crystal; symmetry; system; method; remark; result; experiment
AgGaSeS; I212121; -1% biaxial strain in the (001) plane; r²SCAN; -; "harmonic mean of the directional hole effective masses 0.410 m₀; energy difference ΔE with respect to the unstrained lattice 0.897 meV/atom; ⟨σ_∥⟩ (tension positive) -0.593 GPa"; -
Hf3Zr; Pmm2; +2.4% biaxial strain in the (010) plane; GGA-PBEsol; without LO-TO splitting; ω_max(Γ) 157 1/cm; -
ordered NiGe0.25Si0.75; R3, rhombohedral; +3% biaxial strain in the (0001) plane; GGA-PBEsol; -; "energy difference ΔE with respect to the unstrained lattice 15.14 meV/atom; ⟨σ_∥⟩ (tension positive) 6.412 GPa"; -
tetragonal BaNi2As2; I4/mmm, tetragonal; +1.5% biaxial strain in the (001) plane; DFT-LDA; -; calculated electronic band gap 0.0 eV; unstrained BaNi2As2 (I4/mmm): band gap 0 eV (metallic, no gap)